At the r²SCAN+rVV10 level, monoclinic NaTi2S4 [P2/m] shows a volume of 19.8 Å³ per atom.
At the hybrid DFT (HSE06) level, orthorhombic MgNb2O6 [Pbcn] shows a calculated band gap of 5.30 eV. Experimentally, MgNb2O6 (Pbcn) has an optical gap of 4.2 eV (single crystal, 15 K, optical absorption edge).
According to linear response in PBEsol, cubic RaIrSb [P213] has an electron-phonon coupling λ of 0.19.
According to r²SCAN+rVV10, cubic K2LiCoF6 [Fm-3m] has a highest vibration at Γ, without the longitudinal shift of 559 cm⁻¹, a frequency of the strongest Raman line of 559 cm⁻¹, a scattering efficiency of the strongest Raman line above 50 cm⁻¹ of 67.2 10⁻⁹ per cm and steradian, a scattering efficiency of all the Raman lines above 50 cm⁻¹, longitudinal ones aside of 134.7 10⁻⁹ per cm and steradian and a share of the strongest Raman line in the area of all above 50 cm⁻¹, longitudinal ones aside of 50 %.
At the hybrid DFT (HSE06) level, Mg3ZnO4 [Pm-3m] shows a calculated least direct gap of 5.29 eV.
At the r²SCAN+D4 level, triclinic TiGe2TeF6 [P1] shows a net magnetic moment of 0.00 μB per atom.
At the DFT (r2SCAN) level, rhombohedral CsY3S4 [R-3m] shows a volume of 24.9 Å³ per atom.
According to r²SCAN+rVV10, orthorhombic K2PdBi [Cmcm] has a spin polarisation of the current, negative for the minority spin of -17 %, a root-mean-square Fermi velocity of 2.67 10⁵ m/s, a lowest plasma frequency of any direction of 0.65 eV, a resistivity times mean free path of 37.8 10⁻¹⁶ Ω m², a resistivity times mean free path, along the best axis of 24.6 10⁻¹⁶ Ω m² and a resistivity times mean free path, along the worst axis of 260.1 10⁻¹⁶ Ω m².